B3LYP run on ThOS in P4/nmm, on the r2SCAN structure finished: calculated least direct gap = 2.61 eV; vs experiment: band gap 2.22 eV (single crystal, single-crystal optical absorption)
GGA-PBE run on Na₂O₇Ti₃ in No. 11 (remark: without LO-TO splitting) finished: highest zone-center phonon frequency = 871 cm-1
HSE run on CaMgSi in No. 62 finished: volume = 22.8 Å³/atom; vs experiment: volume 22.68 Å³/atom (100 K, diffraction)
PBE0 run on GaSb finished: volume = 28.8 Å³/atom
r²SCAN run on CsHO in No. 36 finished: formation energy = -1.41 eV/atom; vs experiment: CsHO (α): formation enthalpy -416.7 kJ/mol (298 K)
vdW-DF3-opt2 run on Ba₃Se₉Ta₂ in No. 14 finished: volume = 28.0 Å³/atom; vs experiment: volume 28.37 Å³/atom (273 K, diffraction)
HSE run on cubic F₂Hg finished: volume = 14.4 Å³/atom; vs experiment: volume 14.17 Å³/atom (diffraction)
GGA-PBEsol run on Heusler GaMnRu₂ in No. 225 finished: formation energy = -0.22 eV/atom
DFT-LDA run on Mg48Si34O85(OH)62 in Pm finished: lattice constant a = 7.077 Å, lattice constant b = 9.144 Å, lattice constant c = 42.911 Å, cell angle β = 90.74 degrees
G₀W₀@PBE run on vacancy-ordered double perovskite Br₆Cs₂Sn in No. 225, r2SCAN+rVV10 optimized structure finished: calculated band gap = 3.31 eV
r²SCAN0 run on SrCd2Sb2 in P-3m1, on the r2SCAN+rVV10 structure finished: calculated band gap = 1.44 eV
r²SCAN+D4 run on B₂U in No. 191 finished: formation energy = -0.62 eV/atom; vs experiment: formation enthalpy -161.6 kJ/mol (298 K)